{"formula": "BaMg2Zn2", "sg": "Cmmm", "xc": "HSE12s", "remark": "doubtful", "density of states within about 0.2 eV of the Fermi energy [states/eV per atom]": 0.485}
{"formula": "AgAl₄CuIr₂", "sg": "No. 21", "xc": "r2SCAN-L", "density of states within about 0.2 eV of the Fermi energy [states/eV per atom]": 0.084}
{"formula": "GeSn₇", "sg": "No. 121", "xc": "SCAN+rVV10", "volume per atom [A^3/atom]": 26.1}
{"formula": "RaZrO3", "sg": "Pm-3m", "xc": "LDA", "softest optical mode frequency at q = 0 (negative if unstable) [1/cm]": 117.8, "average ε∞": 5.001, "directionally averaged long-wavelength refractive index": 2.236, "double refraction (ne − no)": 0.000}
{"formula": "Cd₄O₈SiSn", "sg": "No. 82", "xc": "PBEsol", "ΔHf [eV/atom]": -1.51}
{"formula": "SSn", "sg": "No. 156", "case": "(0001) in-plane biaxial strain of +1.5%", "xc": "LDA", "volume per atom [A^3/atom]": 25.1, "measured": "unstrained SSn (Pnma): volume = 24.54 Å³/atom (diffraction)"}
{"formula": "TaNb2Si2", "sg": "P4/mbm", "xc": "r2SCAN", "volume per atom [A^3/atom]": 15.8}
{"formula": "AgH₆RhSr", "sg": "No. 216", "xc": "r2SCAN", "remark": "without LO-TO splitting", "maximum zone-center phonon frequency (no LO-TO splitting) [1/cm]": 1928}
{"formula": "PPdRu", "sg": "No. 129", "xc": "r2SCAN", "volume per atom [A^3/atom]": 14.8}
{"formula": "Mg3CuGa3Ge2", "sg": "P-62m", "xc": "LDA", "ΔHf [eV/atom]": -0.17}
{"formula": "In₂MgS₄", "sg": "No. 111", "xc": "BLYP", "remark": "doubtful", "harmonic mean of the directional hole effective masses [m0]": 0.635}
{"formula": "Mo₂S₅Te₃Ti₂", "sg": "No. 156", "xc": "r2SCAN+D3(BJ)", "ΔHf [eV/atom]": -0.92}
{"formula": "VCu", "sg": "Cmmm", "case": "on the lattice of VIr", "xc": "HSE06", "calculated Eg [eV]": 0.00}
{"formula": "F", "sg": "R-3m", "case": "at 4 GPa", "xc": "SevenNet-l3i5+D3(BJ) (machine-learned potential)", "volume per atom [A^3/atom]": 9.9}
{"formula": "Ni₄Pt", "sg": "No. 87", "case": "uniaxial strain ε = -1.5% along [110]", "xc": "HSE06", "total magnetic moment per atom [μB per atom]": 0.79}
{"formula": "alpha-RbN3", "sg": "I4/mcm", "xc": "PET-OMat-S+D3(BJ) (machine-learned potential)", "ΔHf [eV/atom]": -0.32, "measured": "formation enthalpy = -0.29 kJ/mol"}